hcp Hf (P63/mmc): calculated and measured properties

Superconducting temperature
- expt.: 0.13 K (crystalline element)
- expt.: 0.128 K
- calculated, Eliashberg theory (on r2SCAN's linear response, with PBEsol's spin-orbit correction), by isotropic Eliashberg theory: 0.2 K
- calculated, r2SCAN, by Allen and Dynes formula: 0.22 K
- calculated, PBEsol with spin–orbit coupling, by Allen and Dynes formula: 0.33 K
- calculated, DFT (r2SCAN): 0.19 K
- calculated, PBEsol with spin–orbit coupling: 0.28 K
- calculated, PBEsol with spin–orbit coupling, by McMillan's formula: 0.32 K
- calculated, r2SCAN, by McMillan's formula: 0.22 K

Bulk modulus
- expt.: 109 GPa (hcp, polycrystal, 298 K)
- expt.: 108 GPa (298 K)
- calculated, PBE0: 115 GPa
- calculated, hybrid DFT (HSE06): 111 GPa
- calculated, r2SCAN, Reuss's bound at 300 K: 109 GPa
- calculated, RPBE: 102 GPa
- calculated, PET-MAD, Reuss's bound at 300 K, on a structure that the potential relaxed and DFT didn't: 79.8 GPa
- calculated, DFT (r2SCAN): 111 GPa
- calculated, B3LYP: 109 GPa
- calculated, MS2: 116 GPa
- calculated, PBE+D3: 112 GPa
- calculated, DFT (PBEsol): 115 GPa
- calculated, DFT-LDA: 120 GPa
- calculated, vdW-DF-cx: 115 GPa
- calculated, SCAN: 113 GPa
- calculated, DFT (PBE): 108.4 GPa

Young's modulus
- expt.: 137 GPa (alpha, hcp, 293 K)
- expt.: 141 GPa (97.0 wt% Hf, 2.8 wt% Zr)
- calculated, AM05: 148 GPa
- calculated, DFT (PBEsol): 145 GPa
- calculated, SCAN: 140 GPa
- calculated, RPBE: 142 GPa
- calculated, OFR2: 155 GPa
- calculated, DFT-LDA: 140 GPa
- calculated, B3LYP: 167 GPa
- calculated, PET-MAD-S 1.6 (machine-learned potential): 122.2 GPa
- calculated, DFT (r2SCAN): 157 GPa
- calculated, hybrid DFT (HSE06): 178 GPa
- calculated, DFT (PBE): 143 GPa
- calculated, r2SCAN0: 198 GPa
- calculated, BEEF-vdW: 148 GPa
- calculated, HSE06+D3: 189 GPa

Cohesive energy
- expt.: 620.1 kJ/mol, or 6.427 eV per atom (enthalpy of atomisation at 298 K)
- calculated, DFT (PBE): 6.41 eV/atom
- calculated, DFT (r2SCAN): 6.36 eV/atom
- calculated, r2SCAN+rVV10: 6.69 eV/atom

Thermal expansion at 300 K
- expt.: 5.9 10⁻⁶/K (hcp)
- expt.: 6 10⁻⁶/K (97.0 wt% Hf)
- expt.: 6.12 10⁻⁶/K (298 K)
- expt.: 6.1 10⁻⁶/K (273 to 373 K)
- calculated, DFT (r2SCAN): 6.4 10⁻⁶/K
- calculated, DFT (PBEsol): 6.42 10⁻⁶/K
- calculated, DFT (PBE): 7.077 10⁻⁶/K
- calculated, PET-OMAD-S (machine-learned potential): 7.683 10⁻⁶/K

C33
- expt.: 196.9 GPa (α, hcp, single crystal, 298 K, adiabatic)
- expt.: 197 GPa (hexagonal, single crystal, 298 K)
- expt.: 204.4 GPa (single crystal)
- expt.: 203.5 GPa (hcp, single crystal, 73 K, contains 4.1 mass% Zr)
- calculated, hybrid DFT (HSE06): 214 GPa
- calculated, vdW-DF-cx: 208 GPa
- calculated, DFT (r2SCAN): 204 GPa
- calculated, SCAN: 200 GPa
- calculated, PBE0: 236 GPa
- calculated, DFT-LDA: 215 GPa
- calculated, optB86b-vdW: 204 GPa
- calculated, MACE-MPA-0 (machine-learned potential): 221.6 GPa
- calculated, DFT (PBEsol): 206.4 GPa
- calculated, r2SCAN+D3: 208 GPa
- calculated, DFT (PBE): 195.2 GPa
- calculated, PET-OMat-S (machine-learned potential): 211.6 GPa
- calculated, vdW-DF3-opt2: 203 GPa
- calculated, PET-OMAD-S (machine-learned potential): 175.7 GPa

Poisson's ratio
- expt.: 0.26 (hcp, 298 K)
- expt.: 0.289 (hcp)
- expt.: 0.29 (298 K)
- calculated, hybrid DFT (HSE06): 0.233
- calculated, PBE+D3: 0.279
- calculated, PET-OMAD-S (machine-learned potential): 0.294
- calculated, DFT (PBE): 0.28
- calculated, AM05: 0.285
- calculated, DFT (r2SCAN): 0.262
- calculated, optB86b-vdW: 0.29
- calculated, PBE0: 0.22
- calculated, BLYP: 0.294
- calculated, DFT-LDA: 0.307
- calculated, revPBE: 0.271
- calculated, rVV10: 0.284
- calculated, DFT (PBEsol): 0.29
- calculated, r2SCAN+rVV10: 0.265

Lattice constant c
- expt.: 5.055 Å (hcp)
- calculated, DFT (PBE): 5.056 Å
- calculated, DFT-LDA: 4.944 Å
- calculated, hybrid DFT (HSE06): 5.073 Å
- calculated, optB88-vdW: 5.034 Å
- calculated, DFT (r2SCAN): 5.031 Å
- calculated, PBE0: 5.078 Å
- calculated, RPBE: 5.114 Å
- calculated, AM05: 4.999 Å
- calculated, vdW-DF3-opt2: 5.015 Å
- calculated, DFT (PBEsol): 4.995 Å
- calculated, r2SCAN+D3: 5.025 Å
- calculated, r2SCAN+rVV10: 5.028 Å
- calculated, r2SCANh: 5.063 Å
- calculated, revPBE+D3: 5.013 Å

Volume
- expt.: 22.38 Å³/atom (diffraction)
- expt.: 22.35 Å³/atom (diffraction)
- calculated, r2SCAN+rVV10: 22.09 Å³/atom
- calculated, PBE0: 22.79 Å³/atom
- calculated, DFT (r2SCAN): 22.33 Å³/atom
- calculated, DFT-LDA: 20.88 Å³/atom
- calculated, r2SCANh: 22.53 Å³/atom
- calculated, DFT (PBE): 22.54 Å³/atom
- calculated, BLYP: 23.11 Å³/atom
- calculated, PET-OMAD-S (machine-learned potential): 21.71 Å³/atom
- calculated, B3LYP: 23.11 Å³/atom
- calculated, HSEsol: 22.1 Å³/atom
- calculated, r2SCAN+D4: 22.27 Å³/atom
- calculated, DFT (PBEsol): 21.55 Å³/atom
- calculated, SevenNet-l3i5 (machine-learned potential): 22.47 Å³/atom
- calculated, WC: 21.77 Å³/atom

Transverse speed of sound
- expt.: 2000 m/s, or 2 km/s (hcp)
- calculated, DFT-LDA: 1.94 km/s
- calculated, PET-OMAD-S (machine-learned potential): 1.821 km/s
- calculated, DFT (PBE): 2.057 km/s
- calculated, r2SCAN+D3: 2.17 km/s
- calculated, BEEF-vdW: 2.1 km/s
- calculated, revTPSS: 2.09 km/s
- calculated, optB86b-vdW: 2.03 km/s
- calculated, DFT (PBEsol): 2.021 km/s
- calculated, rev-vdW-DF2: 2.02 km/s
- calculated, DFT (r2SCAN): 2.16 km/s
- calculated, vdW-DF3-opt2: 2.01 km/s
- calculated, PET-OMat-S (machine-learned potential): 2.102 km/s
- calculated, r2SCAN+D4: 2.16 km/s
- calculated, PET-MAD-S 1.6 (machine-learned potential): 1.928 km/s